First-principles data

MoFe$_2$B$_4$ [Immm, No. 71]; r²SCAN; net spin moment 0.0 μB per atom
LiAsO$_3$ (lithium metaarsenate) [R3c, No. 161]; r²SCANh; calculated electronic band gap 3.3 eV
Cs$_4$AuSbCl$_{10}$ [I4/mmm, No. 139]; r²SCAN+rVV10; density 3.59 g/cc; E$_{compound}$ − E$_{competing}$ phases 39 meV atom⁻¹; crystal binding energy relative to isolated atoms 3.05 eV/atom
KNa$_2$Sb [Fm$\bar{3}$m, No. 225]; r²SCAN; G-modulus 15.2 GPa; Young's modulus 36.8 GPa
GdNiSb [F-43m]; r²SCAN; density 8.66 g/cc; crystal binding energy relative to isolated atoms 4.69 eV/atom
Ir$_2$Si [Pnma, No. 62], compare: mixture; PBE against the same mixture; PBE energy relative to the mixture of competing phases 50 meV atom⁻¹
Au$_3$TeBr [R3m, No. 160]; r²SCAN+D4; heat of formation 0.1 eV/atom
Co4TbB4 [P42/nmc]; PBE; average volume per atom 10 Å³/atom
Y2Cr2O7 [I41/a]; HSE06; average volume per atom 11 Å³/atom
Ag(VO)$_2$(PO$_4$)$_2$ [P2$_1$/c, No. 14]; r²SCAN+U (remark: the magnetic order is undecided); largest atomic magnetic moment 0.72 Bohr magnetons; saturation magnetization 0.06 T
AgRuO3 [R-3c]; r²SCAN+rVV10; heat of formation -0.8 eV/atom
Bi$_2$O$_3$ (bismuth trioxide) [P$\bar{4}$2$_1$c, No. 114]; PBE; heat of formation -1.2 eV/atom; vs measured: Bi2O3 (P21/c): formation enthalpy -573.9 kJ/mol
Cr$_5$O$_8$ [C2/m, No. 12]; HSE06; bandgap calculated with the HSE06 hybrid functional 0.00 eV
delafossite silver chromium dioxide; r²SCAN+rVV10; largest atomic magnetic moment 2.38 Bohr magnetons; saturation magnetization 0.00 T; energy by which FM order is favored over the best competing order -18 meV per magnetic atom
FeI$_3$ (ferric iodide) [R$\bar{3}$, No. 148]; r²SCAN+rVV10; calculated electronic band gap 0.6 eV
ThTaN$_3$ [Imma, No. 74]; r²SCAN; net spin moment 0.0 μB per atom
Rh2O3(II)-type iron sesquioxide [Pbcn, No. 60]; r²SCAN+U+rVV10; net spin moment 0.0 μB per atom; vs measured: Fe2O3 (maghemite (γ)): saturation moment per atom 0.472 μB (0 K)
Ti$_3$O$_4$ [I$\bar{4}$3d, No. 220]; PBE; average volume per atom 9 Å³/atom
NaNiRuO$_4$ [P$\bar{1}$, No. 2]; r²SCAN+U; density 4.78 g/cc
TlIrS2 [P63/mmc]; HSE06; calculated electronic band gap 0.6 eV
NbW$_2$MoB$_4$ [Amm2, No. 38]; r²SCAN; density 11.78 g/cc; E$_{compound}$ − E$_{competing}$ phases 3 meV atom⁻¹; crystal binding energy relative to isolated atoms 7.14 eV/atom; total DOS at the Fermi energy 0.34 per eV per atom
CaSnP$_2$ [I$\bar{4}$2d, No. 122]; r²SCAN; density 3.40 g/cc; E$_{compound}$ − E$_{competing}$ phases 124 meV atom⁻¹; crystal binding energy relative to isolated atoms 3.63 eV/atom
bismuthinite (Bi2S3) [Pnma]; r²SCAN+rVV10; net spin moment 0.0 μB per atom
Na$_2$GeO$_3$ (sodium metagermanate) [Cmc2$_1$, No. 36]; PBE; bulk modulus K 53 GPa
SmScSi [P4/nmm]; PBE; heat of formation -0.6 eV/atom
PtPb$_2$ [Fm$\bar{3}$m, No. 225]; r²SCAN; bulk modulus K 80 GPa
CsAg2H3 [P-62m]; r²SCAN; heat of formation 0.0 eV/atom
YOsC$_2$ [Cmcm, No. 63], spin-paired calculation; r²SCAN; heat of formation -0.2 eV/atom
AlPO$_4$ (aluminum orthophosphate) [I$\bar{4}$, No. 82]; r²SCAN; average volume per atom 15 Å³/atom; vs measured: volume 12.94 Å³/atom (diffraction)
NaZnB$_2$O$_4$F [P2$_1$, No. 4]; r²SCAN+rVV10; bulk modulus K 64 GPa
HfZrB4 [Cmmm]; r²SCAN; average volume per atom 11 Å³/atom
KTaTeO$_6$ [Imma, No. 74]; r²SCANh; calculated minimum direct band gap 4.56 eV; calculated E$_{gap}$ with SO coupling 4.11 eV; density 5.50 g/cc; E$_{compound}$ − E$_{competing}$ phases -69 meV atom⁻¹